DFT results

At the r²SCAN level, CsNaHfF6 (P-31c) shows a r2SCAN-calculated gap in the absence of spin-orbit effects of 7.76 eV.
At the r²SCAN level, Li6AsS5At (P1) shows a r2SCAN-calculated gap in the absence of spin-orbit effects of 1.60 eV.
Experiment gives AgBiOS (tetragonal ZrSiCuAs type, P4/nmm) a band gap of 1.5 eV (powder, diffuse reflectance UV-Vis). According to r²SCAN, AgBiOS (Pcca) has a r2SCAN-calculated gap in the absence of spin-orbit effects of 1.54 eV.
At the r²SCAN level, KLuPo2 (P63/mmc) shows a r2SCAN-calculated gap in the absence of spin-orbit effects of 1.45 eV.
Experimentally, CsSnI2Br (phase not stated) has an optical gap of 1.37 eV (Tauc plot). At the r²SCAN level, CsSnI2Br perovskite (P4/mmm) shows a r2SCAN-calculated gap in the absence of spin-orbit effects of 0.28 eV.
At the r²SCAN level, C16H12CdCl2N4O2 (C2/c) shows a r2SCAN-calculated gap in the absence of spin-orbit effects of 3.33 eV.
In the lab, ZrO2 (monoclinic, P21/c) shows a band gap of 5.83 eV (direct). According to r²SCAN, ZrO2 (Pnma) has a r2SCAN-calculated gap in the absence of spin-orbit effects of 4.03 eV.
At the r²SCAN level, C18H10N2S2 (Pmn21) shows a r2SCAN-calculated gap in the absence of spin-orbit effects of 2.36 eV.
At the r²SCAN level, Li4NiPdO6 (C2) shows a r2SCAN-calculated gap in the absence of spin-orbit effects of 1.37 eV.
According to r²SCAN, C24H27NO6 (P1) has a r2SCAN-calculated gap in the absence of spin-orbit effects of 2.94 eV.
According to r²SCAN, FrKS (P4/nmm) has a r2SCAN-calculated gap in the absence of spin-orbit effects of 2.55 eV.
At the r²SCAN level, C13H11FeNO (P-1) shows a r2SCAN-calculated gap in the absence of spin-orbit effects of 2.65 eV.